Computed values

| compound | symmetry | theory | bulk modulus [GPa] | measured |
|---|---|---|---|---|
| orthorhombic TbFeO3 (terbium iron oxide) | Pnma, #62 | r2SCAN meta-GGA | 195 | bulk modulus 181 GPa (orthorhombic perovskite, powder, synchrotron XRD in diamond anvil cell) |